Computed values

Q: What does SevenNet-0 (machine-learned potential) give for AlYO3 (No. 74) (remark: without LO-TO splitting)?
A: The top zone-centre optical mode is 735 cm^-1.

Q: What does SevenNet-l3i5 (machine-learned potential) give for PbSi2C2Sn (No. 156)?
A: The G_VRH is 16.56 GPa, the polycrystalline Young's modulus (Hill) is 46.71 GPa, the c11 is 157.8 GPa, the c12 is 81.66 GPa, the c13 is 49.43 GPa and the c33 is 123.4 GPa.

Task: estimate the DFT (LDA) result for WMo3Se8 (Pmm2).
Answer: computed bandgap energy 0.8 eV

Q: What does DFT-PBEsol give for Ru4Mo (No. 187) (+2% biaxial strain in the (0001) plane)?
A: The atomic volume is 14 A^3/atom.

Task: estimate the DFT-PBE result for CoLi2GeO4 (No. 10).
Answer: magnetization M 0.4 μ_B/atom

Task: estimate the DFT (LDA) result for InScY2N4 (No. 12) (+2.4% uniaxial strain along [001], other dimensions held).
Answer: E(ε) − E(0) 7.634 meV atom⁻¹ and uniaxial stress (tension positive) 7.808 GPa

Q: What does DFT-PBEsol give for zinc-blende InAs (F-43m)?
A: The atomic volume is 28 A^3/atom.
In experiments on it, the volume is 27.79 Å³/atom (diffraction).

Task: estimate the DFT-PBE result for ordered W0.5Mo0.5N (No. 25) (+1% biaxial strain in the (001) plane).
Answer: atomic volume 10 A^3/atom